## ordered CdS<sub>0.6</sub>Se<sub>0.4</sub> (space group R3m, rhombohedral), ε<sub>biax</sub> = +3% in the (0001) plane
revTPSS results
calculated electronic band gap: 0.88 eV

## Sn<sub>2</sub>CdZnO<sub>6</sub> (space group R3, rhombohedral)
PBE+D3(BJ) results
calculated electronic band gap: 1.08 eV

## ordered Sn<sub>0.5</sub>Si<sub>0.5</sub>O<sub>2</sub> (space group P6<sub>3</sub>, hexagonal)
GGA-PBE results
calculated electronic band gap: 3.19 eV

## SnZrS<sub>4</sub>, freestanding sheet
WC results
calculated electronic band gap: 0.22 eV

## Zr4SSe7 (space group Pm), on the lattice of Sn4SSe7
rev-vdW-DF2 results
calculated electronic band gap: 0.31 eV

## NiPtMn<sub>6</sub>N<sub>2</sub> (space group P4/mmm, tetragonal), ε<sub>biax</sub> = -2.4% in the (001) plane
r2SCAN+rVV10 results
calculated electronic band gap: 0.00 eV

## hexagonal NiMg<sub>2</sub> (space group P6<sub>2</sub>22, hexagonal), ε<sub>biax</sub> = -2.4% in the (10-10) plane
revPBE results
calculated electronic band gap: 0.00 eV

## CuNiCo (space group C2, monoclinic), ε<sub>biax</sub> = -1.5% in the (010) plane
GGA-PBEsol results
calculated electronic band gap: 0.00 eV

## BiSb<sub>3</sub>S<sub>2</sub>Te<sub>4</sub> (space group R3m, rhombohedral), ε<sub>biax</sub> = -2.4% in the (001) plane
PBE+D3(BJ) results
calculated electronic band gap: 0.00 eV

## Ta2O5 (space group Pmm2), -1% biaxial strain in the (001) plane
PBE0@PBE results
calculated electronic band gap: 4.54 eV
expt.: unstrained Ta2O5 (Amm2): band gap 4.0 eV (powder, diffuse reflectance)

## B2NP (space group P3m1), +2% biaxial strain in the (11-20) plane
GW (G0W0 from PBE) results
calculated electronic band gap: 1.17 eV

## GaIn<sub>3</sub>Sb<sub>2</sub>P<sub>2</sub> (space group Cmm2, orthorhombic), P = 4 GPa
GGA-PBEsol results
calculated electronic band gap: 0.00 eV

## Hf1 Sn1 Te4 (space group I-4), +2.4% biaxial strain in the (001) plane
PBE0@PBE results
calculated electronic band gap: 1.62 eV

## 2H-WSe<sub>2</sub> (space group P6<sub>3</sub>/mmc, hexagonal), ε<sub>biax</sub> = -3% in the (0001) plane
GW (G0W0 from PBE) results
calculated electronic band gap: 1.20 eV
expt.: unstrained WSe2 (2H, P63/mmc): band gap 1.3 eV (time-resolved ARPES)

## B11 CuTi, uniaxially strained by +1.6% along [100]
AM05 results
calculated electronic band gap: 0.00 eV

## NbTaO<sub>5</sub> (space group Pmm2, orthorhombic)
HSE06@PBE results
calculated electronic band gap: 3.94 eV